Compound; Space group; System; Functional; Remark; Result; experiment
LaPd₂Ga₃; P6/mmm, No. 191; Gaᵢ⁰, 36-atom cell; DFT (PBEsol); -; density of states within about 0.4 eV of the Fermi energy 0.377 states/eV per atom; -
antifluorite Li₂S; -; (110) face, 8.1 Å film; rSCAN; -; E_surf 0.57 J m⁻²; -
ordered GeS₀.₅Se₀.₅; P2₁/m, No. 11; two-dimensional structure, 2 layers; HSE06@PBE; -; calculated energy band gap 1.58 eV; bulk GeS0.5Se0.5 (alloy, Pnma): band gap = 1.28 eV (optical absorption)
tetragonal YBa₂Cu₃O₆; -; -; MACE-MPA-0 (machine-learned potential); -; V/N 15.4 Å3/atom; volume = 14.75 Å³/atom (diffraction)
Hf₂CN; Pmmn, No. 59; (010) face, 4.6 Å film; r2SCAN meta-GGA; doubtful: it includes the strain energy of another functional's geometry; E_surf 1.98 J m⁻²; -
Ti₂Ga; P6₃/mmc, No. 194; (101̄0) face, 11.6 Å film; vdW-DF-C09; -; calculated energy band gap 0.00 eV; -
W₆C₅; C2/m, No. 12; (010) face, 9.1 Å film; DFT (PBE); -; density of states within about 0.2 eV of the Fermi energy 0.453 states/eV per atom; -
Sc₃In₂GaN₆; C2/m, No. 12; (010) face, 9.6 Å film; DFT (PBEsol); -; calculated smallest direct gap 0.689 eV; -
FeTeS; P2₁/c, No. 14; -; MACE-MPA-0 (machine-learned potential); -; formation energy per atom -0.09 eV per atom; -
ordered CdTe₀.₅Se₀.₅; P4̄m2, No. 115; -; DFT (PBE); -; elastic-constant Debye temperature TD 169.7 K; -
WMo₂VS₈; Imm2, No. 44; Va(S)⁰ (site 2 of 4), 24-atom cell; DFT-LDA; -; "density of states within about 0.4 eV of the Fermi energy 0.258 states/eV per atom; total magnetization of the cell 0.002 μB; maximum atom-resolved spin moment 0.001 μB"; -
Mo2SSe3; P3m1; -; r2SCAN+D3(BJ); -; "unit cell dimension a 3.268 Å; lattice parameter c 12.83 Å"; -